With PBE0@PBE, we obtain for hexagonal Rb3Sb in P63/mmc (-4.5% uniaxial strain along [1-100]) a computed smallest direct gap of 1.430 eV. Measurements on Rb3Sb (cubic, Li3Bi type, Fm-3m) find a band gap of 1.0 eV (p-type).
Calculations on NiAs-type PtSb in P63/mmc (started as P63/mmc) with GGA-PBEsol yield a density of states within about 0.2 eV of the Fermi level of 0.446 states/eV per atom, a mean Fermi velocity of 8.054 10⁵ m/s, a shear modulus (Hill average) of 35.52 GPa, a Young's modulus (Hill average) of 98.38 GPa, an elastic constant C11 of 182.4 GPa and an elastic constant C12 of 123.1 GPa.
With GGA-PBEsol, we obtain for Sr2PbSnO6 in Fm-3m a volume of 14.2 Å³/atom.
Calculations on Nb₂CO in P3m1 (on the lattice of Nb2CN) with GGA-PBE yield a mean distance to the nearest neighbour of 1.989 Å and a mean distance from the O site to its 4 nearest neighbours of 2.169 Å.
With GGA-PBE, we obtain for Sn₄Cu₃Pt in P2/m (+1% biaxial strain in the (010) plane) a lattice constant a of 5.272 Å, a lattice constant b of 4.167 Å, a lattice constant c of 7.263 Å, a density of 8.957 g/cm³, a mean distance to the nearest neighbour of 2.680 Å and a shortest distance from Sn to its first shell of neighbours of 2.722 Å.
Calculations on ZrCl₄ in P2/c (at 2 GPa) with r2SCAN+D3(BJ) yield a lattice constant a of 6.085 Å, a lattice constant b of 7.055 Å, a lattice constant c of 6.084 Å, a density of 3.142 g/cm³, a mean distance to the nearest neighbour of 2.383 Å and a shortest distance from Zr to its first shell of neighbours of 2.314 Å. Experimentally, ZrCl4 (P2/c) has a = 6.361, b = 7.407, c = 6.256 Å (X-ray diffraction, on the paper's own axes). Experimentally, ZrCl4 (P2/c) at ambient pressure has a density of 2.8 g/cm³ (specific gravity).
With DFT-LDA, we obtain for Fe2Ga3Al3 in P2/m (+1.5% biaxial strain in the (001) plane) (remark: doubtful) an electron effective mass of 1.01 m_e.
Calculations on Ti₂ZrO₆ in C2 (-1.5% biaxial strain in the (100) plane) with rigid-ion Morse (force field) yield a volume of 21.2 Å³/atom.
Calculations on Pb₄HgNi in I422 with revTPSS yield a volume of 24.5 Å³/atom.
With GGA-PBEsol, we obtain for AuAg in R3̄m a formation energy of -0.05 eV/atom. Experimentally, Ag0.5Au0.5 (alloy, Fm-3m) has a formation enthalpy of -0.95 kcal/mol (solid solution).
With GGA-PBE, we obtain for Ti₂Ta₃C₅ in C2/m a formation energy of -0.80 eV/atom.
Calculations on CuNi in Pmmn with LAK yield a magnetic moment of 0.29 μB/atom.
With TPSS, we obtain for L10 CoPt in P4/mmm a magnetic moment of 1.18 μB/atom. Experiment gives CoPt (P4/mmm) a net moment of 1.2 μB/atom.
With PET-OMat-S (machine-learned potential), we obtain for ordered Ge₂.₅Si₀.₅N₄ in F4̄3m (+3% uniaxial strain along [111]) an energy relative to the unstrained cell of 13.63 meV/atom and a uniaxial stress, positive in tension of 14.53 GPa.
Calculations on Bi₅Sb₃S₁₂ in Pm with PET-OMAD-S (machine-learned potential) yield a bulk modulus of 33 GPa.
With MACE-MPA-0+D3(BJ) (machine-learned potential), we obtain for Zn₂Cd₂Be₃Te₇ in R3m (remark: without LO-TO splitting) a highest zone-center phonon of 492 cm-1.